According to HSE, In3IrAu2 (P4/mmm) has an E_f of -0.11 eV atom⁻¹.

At the PET-OMAD-S (machine-learned potential) level, Zn3SnTe4 (I-42m) shows a cell volume per atom of 31.7 Å³/atom.

According to GGA-PBEsol, ilmenite NiTiO3 (R-3) (+3% [1-100] uniaxial strain) (remark: not the ground state) has a total magnetic moment per atom of 0.40 μ_B/atom. Experimentally, unstrained NiTiO3 (R-3) has a saturation moment per atom of 0.446 μB (in a saturating field, 1.5 K, pulsed-field magnetisation).

According to rVV10, ZrHf2SSe5 (P3m1) has a lowest optical-branch frequency at the BZ center (negative for an imaginary mode) of 18.38 cm-1.

At the r²SCAN level, TiNiCuAl (F-43m) (remark: without LO-TO splitting) shows a highest-frequency Γ mode without LO–TO splitting of 316 cm-1.

At the r²SCAN level, CaAuLiGe2 (I-4m2) (remark: without LO-TO splitting) shows a highest-frequency Γ mode without LO–TO splitting of 369 cm-1.

According to r²SCAN, TiMo3Si2C6 (P3m1) (-0.75% [0001] uniaxial strain) has a density of states within about 0.4 eV of the Fermi energy of 0.419 states/eV per atom, a strain energy of 0.656 meV per atom and a σ (uniaxial, tension positive) of -2.450 GPa.

According to r²SCAN, Au2InGaTe4 (I-42m) (remark: without LO-TO splitting) has a highest-frequency Γ mode without LO–TO splitting of 201 cm-1.

At the EAM (force field) level, TiPt4Al (Cmmm) (ε_biax = +2% in the (001) plane) (remark: doubtful: it relaxed to a cell whose proportions differ from the given one's by over 8%) shows a cell volume per atom of 15.6 Å³/atom.

At the r2SCAN+D3(BJ) level, CdI2-type HfSe2 (ε_biax = -2.4% in the (0001) plane) shows a cell parameter a of 3.661 Å, a unit-cell parameter c of 6.269 Å, a theoretical density of 7.675 g cm⁻³, a nearest-neighbor distance averaged over all atoms of 2.648 Å, a smallest first-neighbour distance of selenium of 2.648 Å and a distance from selenium to the furthest atom in its first coordination sphere of 2.648 Å. As measured, unstrained HfSe2 (1T, P-3m1) has a = 3.76 Å (single crystal, 20 K, electron diffraction in EELS spectrometer). As measured, unstrained HfSe2 (P-3m1) has a density of 7.46 g/cm³.

At the MACE-MPA-0 (machine-learned potential) level, ordered ZnGa0.5Al0.5 (C2/m) (under 12 GPa pressure) shows a lowest optical-branch frequency at the BZ center (negative for an imaginary mode) of 65.80 cm-1.

According to GGA-PBEsol, Mg2Pt (I4/mcm) has a cell volume per atom of 18.7 Å³/atom.

At the rMS-RPBEl level, TiRuAl4 (Amm2) shows a cell volume per atom of 15.1 Å³/atom.

According to HSE, zinc-blende BeS (F-43m) (-2% biaxial strain in the (111) plane) has a theoretical direct gap Eg,dir of 6.481 eV.

At the HISS level, Hf4NbWAl6 (C2/m) shows a cell volume per atom of 17.6 Å³/atom.

According to r²SCAN, Zr8AlGa (P4/m) has a lowest optical-branch frequency at the BZ center (negative for an imaginary mode) of 61.72 cm-1.